Simulation summary

Crystal, Space group, Method, Volume [A^3/atom], lab value
BaFeF4, Cmc21, B3LYP, 16.0, volume 15.33 Å³/atom (diffraction)
orthorhombic PtSi, Pnma, LAK, 15.4, volume 14.79 Å³/atom (diffraction)
NaCaB5O6(OH)6·5H2O, P-1, HSE06+D3, 8.2, volume 8.61 Å³/atom (diffraction)
delafossite InAgO₂, -, PBE, 15.3, volume 14.63 Å³/atom (diffraction)